## hafnium nitride iodide (HfNI), iodine-site selenium in a sheet, 1/8 substitution
DFT (PBE) results
remark: doubtful
vacuum work function: 5.08 eV

## FePbRu₂(1 1 0) (Fm-3m), 11.0 Å thin film
DFT (LDA) results
vacuum work function: 4.71 eV

## AsGaNi₂(0 1 0) (Pmc2₁), 11.6 Å thin film
DFT (PBE) results
vacuum work function: 4.54 eV

## FeLiP(1 0 0) (P4/nmm), 5.5 Å thin film
DFT (PBE) results
remark: doubtful
vacuum work function: 4.30 eV

## CuO₂Sn (Cm), 2D sheet, number of layers: 2
rVV10 results
vacuum work function: 4.52 eV

## Ge₂PtZr(1 0 0) (Pmn2₁), 4.1 Å thin film
DFT (PBE) results
remark: doubtful
vacuum work function: 4.48 eV

## tin antimonide (SnSb), thin film exposing the (100) face, ≈15 Å thick, Sn → Si substitution at the outermost Sn sites
DFT (PBEsol) results
vacuum work function: 4.58 eV

## B1 hafnium nitride(0 0 1), 6.8 Å thin film
DFT (PBE) results
vacuum work function: 2.24 eV
measured: HfN (Fm-3m): work function = 3.7 eV

## BCCuRu(0 1 0) (Amm2), 3.5 Å thin film
DFT (r2SCAN) results
vacuum work function: 4.75 eV

## CoRuSi₄(1 1 0) (C2/m), 3.6 Å thin film
DFT (r2SCAN) results
vacuum work function: 4.68 eV

## RuNiCu (I4mm), (110) surface, 7.3 Å film
DFT (PBE) results
vacuum work function: 4.77 eV

## C₃HfTi₂(10-10) (P-3m1), 5.5 Å thin film
DFT (r2SCAN) results
vacuum work function: 4.27 eV

## HfS₂Te₂Zr, sulfur-site arsenic (next to 2 Hf and 1 Zr) in a sheet, 1/12 substitution
DFT (PBE) results
remark: doubtful: the k-mesh, or the interpolation on it, may be too coarse
vacuum work function: 5.00 eV

## GaInSSe, selenium-site arsenic in a sheet, 1/9 substitution
BLYP results
remark: doubtful
vacuum work function: 5.51 eV

## AlCu, thin film exposing the (110) face, ~8 Å thick
MS2 results
vacuum work function: 4.58 eV

## NbMoSi4 (Cmmm), (100) surface, 9.2 Å film
DFT (PBEsol) results
vacuum work function: 4.37 eV

## trigonal Te (P3121), (10-11) surface, 15.8 Å film
DFT (PBEsol) results
remark: doubtful: the cells may differ in a second way, such as a distortion that only some of them made, so their differences needn't come from the stated change
vacuum work function: 4.61 eV
measured: Te (P3121): work function = 4.65 eV (photoelectric)

## hcp silver(0001), 9.7 Å thin film
PBE+SOC results
vacuum work function: 4.39 eV
measured: Ag (phase not stated): work function = 4.1 eV (adjusted value, contact potential)

## ZrTiGe2Si2 (C2), (100) surface, 8.7 Å film
DFT (PBE) results
vacuum work function: 4.00 eV

## CoGeNiSi(0 1 0) (Pmc2₁), 5.8 Å thin film
DFT (PBEsol) results
vacuum work function: 4.37 eV

## 2H-tantalum disulfide, 2D sheet, number of layers: 4
PBE+D3(BJ) results
vacuum work function: 5.95 eV
measured: TaS2 (P63/mmc): work function = 5.6 eV

## Ag₃Au(0001) (P6₃/mmc), 11.8 Å thin film
DFT (LDA) results
vacuum work function: 5.08 eV

## NaTl (Fd-3m), (001) surface, 9.3 Å film
AM05 results
vacuum work function: 2.35 eV

## ε-Ag3Sn (Pmmn), (100) surface, 9.8 Å film
DFT (PBE) results
vacuum work function: 4.37 eV